Calculations on hexagonal Sc$_{3}$Pt$_{2}$CuIn$_{3}$ (P-62m) with r2SCAN yield a volume of 18.8 Å³/atom.

Calculations on tetragonal Ti$_{2}$Co$_{4}$GaAl (P4/mmm) with r2SCAN yield a volume of 12.3 Å³/atom.

With r2SCAN, we obtain for In2Mo2O7(SeO3)2·H2O (C2/c) a volume of 13.2 Å³/atom. In experiments on In2Mo2O7(SeO3)2·H2O (C2/c), the volume is 13.02 Å³/atom (293 K, diffraction).

Calculations on monoclinic BaZn$_{2}$(AsO$_{4}$)$_{2}$ (P2$_{1}$/c) with r2SCAN yield a volume of 16.0 Å³/atom. When it is measured, the volume is 15.90 Å³/atom (diffraction).

With r2SCAN+rVV10, we obtain for monoclinic Cs$_{3}$HICl (P2$_{1}$/m) a volume of 40.6 Å³/atom.

Calculations on orthorhombic Ta$_{5}$W$_{3}$ (Cmmm) with r2SCAN yield a volume of 17.1 Å³/atom.

Calculations on orthorhombic YAgInSn (Pmmm) with r2SCAN yield a volume of 23.2 Å³/atom.

Calculations on monoclinic YAu$_{3}$Ga$_{2}$ (C2/m) with r2SCAN yield a volume of 19.3 Å³/atom.

Calculations on hexagonal LiTlSeO$_{4}$ (P6$_{3}$) with r2SCAN yield a volume of 16.4 Å³/atom.

Calculations on rhombohedral K$_{6}$InF$_{12}$ (R-3) with r2SCAN yield a volume of 19.0 Å³/atom.

Calculations on Y2Mg3In4 (Cmce) with r2SCAN yield a volume of 24.5 Å³/atom.

With r2SCAN, we obtain for hexagonal V$_{4}$AlSnC$_{2}$ (P-6m2) a volume of 12.6 Å³/atom.

With r2SCAN, we obtain for cubic Hf$_{6}$TaSn (Pm-3) a volume of 21.5 Å³/atom.

With r2SCAN, we obtain for Na2SbB3O8 (P21/c) a volume of 11.0 Å³/atom. Experiment gives Na2SbB3O8 (P21/c) a volume of 11.00 Å³/atom (293 K, diffraction).

With r2SCAN+rVV10, we obtain for triclinic TlPbH$_{2}$Cl$_{8}$ (P-1) a volume of 25.6 Å³/atom.

Calculations on monoclinic Cu$_{3}$Sb(PO$_{4}$)$_{4}$ (Pm) with r2SCAN yield a volume of 11.3 Å³/atom.

Calculations on HoCrBr6 (C2) with r2SCAN+U+rVV10 yield a volume of 30.1 Å³/atom.

Calculations on tetragonal AgPbPuCl$_{6}$ (P4$_{2}$nm) with r2SCAN+rVV10 yield a volume of 29.5 Å³/atom.

Calculations on NaCa2CrCl8 (P2/m) with r2SCAN+U+rVV10 yield a volume of 24.7 Å³/atom.

With r2SCAN+U, we obtain for trigonal LiYMo$_{3}$O$_{8}$ (P3m1) a volume of 12.3 Å³/atom.

With r2SCAN, we obtain for monoclinic Co$_{3}$Rh$_{2}$Pt$_{2}$ (C2/m) a volume of 13.2 Å³/atom.

With r2SCAN, we obtain for tetragonal BaScGa$_{2}$ (P4/mmm) a volume of 25.1 Å³/atom.

With r2SCAN, we obtain for hexagonal YRh$_{6}$Sb$_{4}$ (P-6m2) a volume of 18.1 Å³/atom.

Calculations on triclinic LiTiO(PO$_{4}$) (P-1) with r2SCAN yield a volume of 10.8 Å³/atom. Measurements on it find a volume of 10.91 Å³/atom (diffraction).

With r2SCAN+rVV10, we obtain for monoclinic HgIn$_{2}$Cl$_{2}$ (P2$_{1}$/m) a volume of 28.0 Å³/atom.

With r2SCAN+rVV10, we obtain for Ce3Pd3Bi4 (I-43d) a volume of 25.3 Å³/atom.

Calculations on KLi4Ag3Cl12 (Im-3) with r2SCAN yield a volume of 21.3 Å³/atom.

Calculations on cubic YPdAuIn (F-43m) with r2SCAN yield a volume of 20.1 Å³/atom.

With r2SCAN, we obtain for tetragonal Mg$_{2}$Rh$_{5}$SnP$_{2}$ (P4/mbm) a volume of 15.1 Å³/atom.

With r2SCAN, we obtain for orthorhombic Hf$_{4}$BN$_{2}$ (Cmcm) a volume of 13.6 Å³/atom.

Calculations on CsU2O6 (P-1) with r2SCAN+U yield a volume of 18.5 Å³/atom. When CsU2O6 (R-3) is measured, the volume is 18.29 Å³/atom (diffraction).

With r2SCAN+rVV10, we obtain for monoclinic Na$_{2}$TbTmSe$_{4}$ (P2/m) a volume of 24.8 Å³/atom.